DFT results

| Compound | Space group | System | Theory | Remark | Result | measured |
|---|---|---|---|---|---|---|
| trigonal TaNbGe | P3m1 | - | PBEsol | - | elastic constant C13 149.5 GPa; elastic constant C33 262.2 GPa; elastic constant C44 78.04 GPa; Drude plasma energy (mean over directions) 4.755 eV; Drude plasma energy (in the basal plane) 4.728 eV; Drude plasma energy (along c) 4.807 eV | - |
| Ge2SiC | P-4m2 | - | r2SCAN | - | volume 16.4 Å³ per atom | - |
| antiperovskite Ca$_{3}$NSb | - | +1.6% uniaxial strain along [001] | GW (G0W0@PBE) | - | computed smallest direct gap 1.105 eV | - |
| trigonal Ta$_{3}$WC$_{2}$ | P3m1 | - | PBEsol | - | elastic constant C33 531.2 GPa; elastic constant C44 142.5 GPa; Drude plasma energy (mean over directions) 4.605 eV; Drude plasma energy (in the basal plane) 4.443 eV; Drude plasma energy (along c) 4.912 eV; resistivity times mean free path, ρλ (mean over directions) 14.60 10⁻¹⁶ Ω m² | - |
| trigonal VNbCN | P3m1 | - | SevenNet-l3i5 (machine-learned potential) | - | volume 10.2 Å³ per atom | - |
| AlSb | - | - | optB88-vdW | - | volume 30.1 Å³ per atom | volume 28.86 Å³/atom (diffraction) |
| tetragonal Ga$_{2}$AlNAs$_{2}$ | I-4m2 | +1% biaxial strain in the (001) plane | PET-OMAD-S+D3(BJ) (machine-learned potential) | - | energy relative to the unstrained cell 1.340 meV/atom; mean in-plane stress, positive in tension 1.234 GPa | - |
| zinc-blende CdS | F-43m | -1.2% biaxial strain in the (001) plane | GLLB-SC | - | mean electron effective mass 0.17 electron masses | unstrained CdS (P63mc): electron mass 0.2 m_e (300 K) |
| α-B | R-3m | -2% biaxial strain in the (0001) plane | PBEsol | - | volume 6.9 Å³ per atom | unstrained B (R-3m): volume 7.32 Å³/atom (diffraction) |
| InGaAlN3 | P3m1 | - | PBEsol | doubtful | mean electronic relative permittivity 6.709; long-wavelength refractive index (mean over directions) 2.590 | - |
| cubic NaSbF$_{6}$ | Fm-3m | at 6 GPa | r2SCAN | - | mean electron effective mass 0.83 electron masses | - |
| L10 PtZn | P4/mmm | at 2.5 GPa | LDA | - | volume 13.4 Å³ per atom | PtZn (P4/mmm) at ambient pressure: volume 14.40 Å³/atom (diffraction) |